At the derived from AMSET without the carriers' screening of phonons (r2SCAN's bands fitted to HSE06's, with spin-orbit coupling), and from the phonons' Boltzmann equation (r2SCAN) level, β-Ca3N2 shows a p-type zT_max at 600 K with κ_lat extrapolated from 300 K of 0.108.

According to r²SCAN, the (114) face of tetragonal Cu6CdFe2Sn3S12 (space group I-4) (remark: may be polar) has a γ_surf of 0.46 J m-2.

According to r2SCAN+U, monoclinic TiV3O9 (space group Cc) has a calculated energy band gap of 0.35 eV.

At the r2SCAN+U, with HSE06's ε∞ level, inverse trirutile Cr2WO6 shows an ε(0) of 17.9.

According to r2SCAN, with independent particles, tetragonal Mn5SiB2 (space group I4/mcm) has a k (film, λ = 248 nm) of 2.19 and a n_film(248 nm) of 2.12.

According to r2SCAN+U, monoclinic Ag3NiF6 (space group P2_1/c) has a volume of 13.4 Å3/atom.

Experimentally, Sr2P2Se6 (P21/c) has a volume of 26.68 Å³/atom (diffraction). At the r²SCAN level, Sr2P2Se6 (space group P21/c) shows a volume of 27.4 Å3/atom.

According to r²SCAN, double perovskite Sr2MgUO6 has a volume of 13.8 Å3/atom.

At the HSEsol level, MgCdTe2 (space group P-4m2) shows a clamped-ion dielectric permittivity ε(∞) of 6.00, a frequency of the lowest-lying optic mode at the zone centre of 46 cm^-1 and a max. Gamma-point phonon frequency (incl. LO/TO splitting) of 284 cm^-1.

According to r²SCAN, the (10-10) face of hexagonal ThMnCo4 (space group P-6m2) has a γ_surf of 1.83 J m-2.

At the r²SCAN level, orthorhombic BaY2Se4 (space group Pnma) shows an electronic dielectric permittivity ε_el (r2SCAN meta-GGA) of 6.17.

According to r2SCAN+U, with PBEsol+U's ε∞, LiMnVF6 (space group P321) has an ε(0) of 7.4.